Computed values

Al5Sb3O3 (space group Pmm2) was studied in DFT (LDA), where its mean atomic volume equals 22.1 Å³/atom.
Within rVV10, La2SeF2Cl2 (space group R-3m) (-2.4% [1-100] uniaxial strain) is found to have a mean atomic volume of 22.7 Å³/atom.
Within DFT (LDA), In2BiP (space group P-4m2) is found to have a mean atomic volume of 30.0 Å³/atom.
Within PET-OMAD-S+D3(BJ) (machine-learned potential), Au4Se4Br3Cl (space group P1) is found to have a mean atomic volume of 24.6 Å³/atom.
Within PET-OMat-S+D3(BJ) (machine-learned potential), delafossite copper gallium oxide (P = 5 GPa) is found to have a mean atomic volume of 10.8 Å³/atom. Measurements on CuGaO2 (R-3m) at ambient pressure find a volume of 11.32 Å³/atom (diffraction).
Zn2MgS3 (space group P-3m1) was studied in DFT-PBEsol, where its mean atomic volume equals 16.4 Å³/atom.
ZnBa2SeO6 (space group Fm-3m) (biaxially strained by +2.4% in the (001) plane) was studied in DFT-HSE06, where its mean atomic volume equals 12.9 Å³/atom.
Within DFT-PBEsol, GaAl5P6 (space group P-4m2) (at 1 GPa) is found to have a mean atomic volume of 20.2 Å³/atom.
Within DFT-r2SCAN, Mg3HgS2Se2 (space group Pmm2) is found to have a mean atomic volume of 25.2 Å³/atom.
Within DFT-PBEsol, Al6ZrHf2 (space group P6/mmm) is found to have a mean atomic volume of 17.4 Å³/atom.
Within DFT (LDA), BiSnAg (space group F-43m) is found to have a mean atomic volume of 25.9 Å³/atom.
Within r2SCAN+D4, ordered Mg0.2Zn0.8Te (space group I-4m2) is found to have a mean atomic volume of 29.2 Å³/atom.
InSb2GaAlAs5 (space group Cm) was studied in DFT-r2SCAN, where its mean atomic volume equals 27.4 Å³/atom.
Within DFT-r2SCAN, SnRhZrLi (space group F-43m) (biaxially strained by -1.5% in the (001) plane) is found to have a mean atomic volume of 16.5 Å³/atom.
Al3Ga2InAs6 (space group P3m1) was studied in HISS+SOC, where its mean atomic volume equals 23.4 Å³/atom.
Within DFT-PBEsol, ZnHg2CdTe3S (space group Pm) is found to have a mean atomic volume of 30.2 Å³/atom.
Within PET-MAD-S 1.6 (machine-learned potential), Mg4PbSeTe4 (space group I4/mmm) (P = 6 GPa) is found to have a mean atomic volume of 24.4 Å³/atom.
Within Stillinger-Weber (force field), Cd3SeTe2 (space group Pmm2) is found to have a mean atomic volume of 31.8 Å³/atom.
PTO (space group Imma) was studied in DFT-HSE06, where its mean atomic volume equals 13.1 Å³/atom. As measured, PbTiO3 (P4mm) has a volume of 12.67 Å³/atom (158 K, diffraction).
AgSbS (space group C2/m) was studied in DFT-HSE06, where its mean atomic volume equals 25.5 Å³/atom.
Within DFT-PBEsol, Au3V (space group I4/mmm) (remark: not the ground state) is found to have a mean atomic volume of 16.3 Å³/atom.
Ni2Co3 (space group I4/mmm) was studied in DFT-PBEsol, where its mean atomic volume equals 10.5 Å³/atom.
La2O2BrI (space group P4mm) was studied in AM05 (remark: doubtful: it relaxed to a cell whose proportions differ from the given one's by over 8%), where its mean atomic volume equals 28.9 Å³/atom.
Within r2SCAN+D3(BJ), Cd4MgS4Se (space group R3m) is found to have a mean atomic volume of 25.1 Å³/atom.